DFT results

HISS gives triclinic bismuth monobromide (space group P$\bar{1}$, no. 2) a calculated maximum bandgap in the neighbourhood of the Fermi energy of 1.150 eV and a calculated ε(lowest unoccupied) − ε(highest occupied) of 1.150 eV. Experimentally, BiBr (C2/m) has a band gap of 0.26 eV (4.2 K, scanning tunnelling spectroscopy away from step edges).

DFT-HSE06 gives tin incorporated on the bismuth sublattice in orthorhombic IrBiS (space group Pca2$_{1}$, no. 29) (1 in 8) (remark: doubtful: it includes the strain energy of another functional's geometry) a ΔE$_{sub}$ of 0.24 eV.

AM05 gives Ga substituting for Ge in NiIn2GeO6 (space group R3) (1 in 4) a calculated maximum bandgap in the neighbourhood of the Fermi energy of 0.543 eV and a calculated ε(lowest unoccupied) − ε(highest occupied) of 0.000 eV.

DFT-HSE06 predicts that the (101) surface of tetragonal Mg$_{4}$GaSn (space group P4/mmm, no. 123) (7.6 Å film) has a WF of 3.89 eV.

DFT-r2SCAN predicts that a neutral S vacancy in In3GaTe3S (space group Cm) (32-atom cell) has a calculated ε(lowest unoccupied) − ε(highest occupied) of 0.047 eV.

DFT-r2SCAN gives the (110) surface of tetragonal BeSnSb$_{2}$ (space group I$\bar{4}$2d, no. 122) (10.7 Å film) an EA of 4.59 eV.

vdW-DF-cx gives a neutral yttrium monovacancy (next to 2 P and 3 S) in monoclinic Y$_{8}$P$_{3}$S$_{4}$ (space group C2/m, no. 12) (30-atom cell, from the pure elements) (remark: doubtful: it includes the strain energy of another functional's geometry) an energy of formation of 3.21 eV.

DFT-r2SCAN gives In substituting for Mo in W2MoAl3N6 (space group P3m1) (1 in 4) (remark: doubtful: the cells may differ in a second way, such as a distortion that only some of them made, so their differences needn't come from the stated change) a mean density of states in a window of roughly ±0.4 eV centred on E$_{F}$ of 0.288 states/eV per atom, a spin polarization around the Fermi energy of -6.84 %, a total magnetic moment per cell of 3.691 μB and a highest spin magnetic moment among all atomic sites of 0.409 μB.

DFT-HSE06 gives the (001) surface of monoclinic Sn$_{3}$Se$_{4}$ (space group C2/m, no. 12) (6.2 Å film) an IP of 5.39 eV.

PET-OMat-S (machine-learned potential) gives monoclinic Pt$_{2}$AuAg$_{8}$ (space group C2/m, no. 12) a lowest ω$_{opt}$(Γ) (< 0 if imaginary) of 65.05 cm⁻¹.

DFT-PBEsol gives a neutral Al vacancy (site 1 of 3) in InAl3As4 (space group P-4m2) (32-atom cell, from the pure elements) an energy of formation of 3.62 eV.

PET-OMat-S (machine-learned potential) predicts that tetragonal Ti$_{4}$VIr$_{3}$ (space group I4/mmm, no. 139) has a lowest ω$_{opt}$(Γ) (< 0 if imaginary) of 120.0 cm⁻¹.

DFT-PBEsol gives the (010) surface of monoclinic In$_{4}$GaAs$_{4}$Sb (space group Cm, no. 8) (4.3 Å film) a calculated minimum direct energy gap of 1.544 eV.

DFT-HSE06 predicts that trigonal KAg$_{3}$CdC$_{6}$N$_{6}$ (space group P312, no. 149) has a calculated maximum bandgap in the neighbourhood of the Fermi energy of 3.448 eV and a calculated ε(lowest unoccupied) − ε(highest occupied) of 3.448 eV.

DFT-r2SCAN predicts that RbNaTeBr6 (space group P312) (remark: doubtful: it includes the strain energy of another functional's geometry) has a formation energy per atom of -1.20 eV/atom.

DFT (LDA) predicts that HgZn2SSe2 (space group I-4m2) (remark: doubtful: the gap is so narrow that the bands may be inverted) has a conduction-band effective mass of 0.03 mₑ.

DFT-r2SCAN gives the (100) surface of LuCu2Si2 (space group I4/mmm) (5.8 Å film) a mean NN distance of 2.445 Å, a slab thickness between the outermost nuclei of 4.214 Å and a minimum distance between any two atoms of 2.304 Å.

r²SCAN+rVV10 predicts that a neutral selenium monovacancy (site 2 of 3) in monoclinic ordered ZnS$_{0.25}$Se$_{0.75}$ (space group Cm, no. 8) (32-atom cell, from the pure elements) has an energy of formation of 3.75 eV.

MACE-MPA-0 (machine-learned potential) predicts that a neutral boron monovacancy in cubic HfRh$_{3}$B (space group Pm$\bar{3}$m, no. 221) (35-atom cell, from the pure elements) has an energy of formation of -0.05 eV.

DFT-HSE06 predicts that iron incorporated on the gallium sublattice in beta-gallium(II) sulfide (space group P6$_{3}$/mmc, no. 194) (1 in 16) (remark: doubtful: it includes the strain energy of another functional's geometry) has a ΔE$_{sub}$ of 1.28 eV.

DFT-PBEsol predicts that Nb2MoGa2 (space group P4/mbm) has an incompressibility of 196 GPa.

DFT-r2SCAN predicts that the (110) surface of tetragonal La$_{2}$AsSe (space group P4/mmm, no. 123) (12.1 Å film) has a mean NN distance of 2.996 Å, a slab thickness between the outermost nuclei of 9.342 Å and a minimum distance between any two atoms of 2.918 Å.

DFT-r2SCAN predicts that Fe substituting for Zn in wurtzite ZnSe (space group P63mc) (12.5% Fe) has a lattice parameter along the a axis of 4.001 Å, a unit-cell edge length c of 6.576 Å, a mean dopant–neighbour distance over the 4 closest atoms of 2.460 Å and a change in average atomic volume of 0.275 %.

GAM gives orthorhombic Zr$_{2}$Pd$_{3}$PtSi$_{4}$ (space group C222, no. 21) a calculated E$_{g}$ of 0.00 eV.